Calculated properties

compound  space group  case  method  remark  result  observed
BiCsLu₂Se₆  Cm  -  r2SCAN with spin-orbit coupling  -  valley splitting of the valence edge in r2SCAN 12 meV  -
C₅TaW₄  Amm2  -  r2SCAN+rVV10  -  density 15.36 g/cm³; energy above competing phases 95 meV/atom; cohesive energy 8.26 eV/atom; states at Fermi level 0.29 per eV per atom  -
γ-Co₂O₄Si  -  -  r2SCAN+U  -  largest atomic moment 2.62 μB; magnetisation 1.03 T; lead of parallel spins over the best other order 5.2 meV per magnetic atom  Co2O4Si (Pnma): ordered moment = 3.9 μB (for Co, 4.2 K, Co1 (4a) site, neutron diffraction)
CdMn2OSe2  I-4m2  -  r2SCAN+rVV10  -  net moment 0.0 μB per atom  -
CrO₂Sr  Cmcm  -  r2SCAN+U  -  computed least direct gap 2.06 eV  -
Li2MnF5  C2/c  -  r2SCAN+rVV10  -  bulk modulus 60 GPa  -
BaMnP₂Ru  P4/nmm  -  DFT-r2SCAN  -  density 5.73 g/cm³; energy above competing phases 4 meV/atom; cohesive energy 4.73 eV/atom; states at Fermi level 0.26 per eV per atom  -
Cs₂GdInO₄  P2₁  -  DFT-r2SCAN  the magnetic order is undecided  largest atomic moment 6.80 μB; magnetisation 0.45 T; lead of parallel spins over the best other order 0.0 meV per magnetic atom  -
Cd₃Cu₂Se₄  P4̄m2  -  a Pourbaix diagram (r2SCAN+rVV10, with tabulated energies of ions and oxides)  -  largest share of its atoms other than O and H that dissolve or leave as gas at pH 7 from −0.7 to 0.7 V 78 %; volume of the solids with oxygen that it turns into where it is least stable at pH 7 from −0.7 to 0.7 V, over its own 0.2; largest driving force to decompose in water at pH 7 from −0.7 to 0.7 V 0.40 eV per atom  -
La2MoO6  Ccce  -  DFT-PBE  -  computed band gap 2.8 eV  La2MoO6 (I-42m): band gap = 3.65 eV (powder, absorption edge from reflection spectrum)
BCuTe₂  I4̄2d  -  r2SCANh  -  energy of formation 0.1 eV per atom  -
cubic CaMn₇O₁₂  -  -  PBEsol+DMFT at 600 K  -  magnetic ions' share of the states at the poorer edge of the gap by DMFT, taken as 0 if there is no gap or a wide band sets it 0.0 %; mean lasting moment of the Mn atoms by DMFT 3.7 μB  -
CoMnSi₂Th  I4/mmm  -  DFT-r2SCAN  -  density 7.96 g/cm³; cohesive energy 5.32 eV/atom; states at Fermi level 0.507 per eV per atom  -
B₄CrEr  Cmmm  -  DFT-PBE  -  bulk modulus 214 GPa  -
wurtzite BaO  P63mc  -  DFT-PBE  -  energy of formation -2.5 eV per atom  BaO (NaCl type, Fm-3m): formation enthalpy = -553.5 kJ/mol (298 K)
GdAuSi  P-6m2  -  DFT-r2SCAN  -  largest atomic moment 7.14 μB; magnetisation 1.34 T; size of the spin polarisation at Fermi level 15 %; lead of parallel spins over the best other order 12 meV per magnetic atom  -
GaH₆LiNa₂  Fm3̄m  -  DFT-PBEsol  -  energy of formation -0.1 eV per atom  -
KNaNi2O4  C2/m  start: r²SCAN  spin-polarised G₀W₀@r2SCAN (with PBE+U's spin-orbit coupling added)  -  band gap by G0W0 from r2SCAN with spin-orbit coupling 1.17 eV; splitting of the conduction edge between the spins by G0W0 from r2SCAN with spin-orbit coupling 0.00 eV; margin from the conduction edge up to the lowest empty d level by G0W0 from r2SCAN with spin-orbit coupling 0.00 eV  -
tetragonal ZrOS  P4/nmm  -  DFT-HSE06  -  energy of formation -2.7 eV per atom  -
K₄NbO₄  I4̄  -  DFT-r2SCAN  -  volume 27 Å³ per atom  -
Mn4NBr5  P-3m1  -  r2SCAN+U+rVV10  -  density 4.52 g/cm³; energy above competing phases 51 meV/atom; states at Fermi level 0.01 per eV per atom  -
HfNiIr2  P4/mmm  -  DFT-r2SCAN  -  bulk modulus 263 GPa  -
Sr2Co2O5  Ima2  -  r2SCAN+U  -  size of the spin polarisation at Fermi level 77 %  -
Ga2Te3  Cc  -  DFT-PBE  -  computed band gap 0.7 eV  Ga2Te3 (F-43m): band gap = 1.1 eV (298 K)